Relaxed structures from a DFT study of Ru on Mg's site in MgAl2O4 (Fd-3m)

They can include metastable forms and reference structures, such as a clean host or a free molecule. Learned potentials proposed many of the starting structures, and made any amorphous part.

A periodic cell (Al24Mg11O48Ru, charge +3, net moment 1 μB), relaxed in DD-RSH-CAM:
84
Lattice="-8.0847 -4.0424 4.0424 -4.0424 4.0424 8.0847 -4.0424 8.0847 -4.0424" pbc="T T T"
Al -4.024 5.932 -2.032
O -5.892 6.202 -1.938
O -4.115 6.212 -0.168
O -5.892 7.992 -0.165
Al -2.113 2.007 0.016
O -10.08 3.991 -0.01
Al -7.977 4.053 0.007
Al -6.025 6.078 -0.027
O -3.943 1.898 0.126
O -6.137 4.177 0.098
O -7.953 5.957 0.098
Mg -7.076 1.012 1.026
Ru -11.117 5.052 1.004
Mg -7.068 9.095 0.996
O -3.946 0.116 1.905
O -10.214 1.87 1.906
O -2.119 1.888 1.898
O -7.963 4.183 1.885
O -6.134 5.967 1.874
Al -2.115 0 2.003
Al -4.058 2.029 2.029
O -12.129 3.99 2.039
Al -6.026 4.047 2.019
O -10.088 6.111 2.03
Al -7.974 6.065 1.993
O -5.954 2.151 2.132
O -4.139 3.929 2.117
O -8.233 7.933 2.107
O -8.175 -0.16 2.176
Mg -5.059 -0.994 3.019
Mg -9.088 3.051 3.032
Mg -5.024 7.049 3.027
O -9.943 -0.16 3.945
O -4.152 2.141 3.926
O -5.935 3.957 3.913
O -8.248 6.146 3.872
O -10.012 7.933 3.887
O -8.097 -1.977 4.021
Al -8.072 0.12 4.047
Al -6.053 2.063 4.029
Al -4.039 4.038 4.014
Al -8.095 8.038 4.025
Al -12.112 4.053 4.144
Al -10.127 6.065 4.147
O -6.185 0.132 4.16
O -7.966 1.952 4.154
O -10.235 4.183 4.157
O -12.021 5.956 4.167
O -6.176 8.128 4.162
O -7.962 9.952 4.158
Mg -11.093 1.011 5.044
Mg -7.069 5.054 5.05
Mg -11.124 9.095 5.051
O -7.959 0.131 5.935
O -6.179 1.948 5.941
O -7.958 8.128 5.944
Al -6.072 0.117 6.048
O -12.021 4.177 5.983
O -3.91 4.161 5.955
O -10.246 5.967 5.986
Al -8.091 2.063 6.067
Al -10.101 4.046 6.094
Al -12.147 6.078 6.095
Al -6.041 8.032 6.079
O -9.988 2.151 6.166
O -8.207 3.957 6.185
O -5.892 6.137 6.227
O -14.058 6.202 6.227
O -12.285 7.992 6.228
Mg -9.1 -0.994 7.061
Mg -5.052 3.032 7.068
Mg -9.092 7.049 7.096
O -8.194 2.141 7.968
O -10.002 3.929 7.981
O -12.288 6.212 8.005
Al -10.09 2.029 8.062
Al -8.105 4.038 8.081
Al -14.152 5.933 8.096
O -10.214 0.116 8.173
O -11.993 1.898 8.176
O -6.164 4.161 8.21
Al -10.116 0 10.005
O -10.221 1.889 9.999
Al -12.103 2.007 10.006
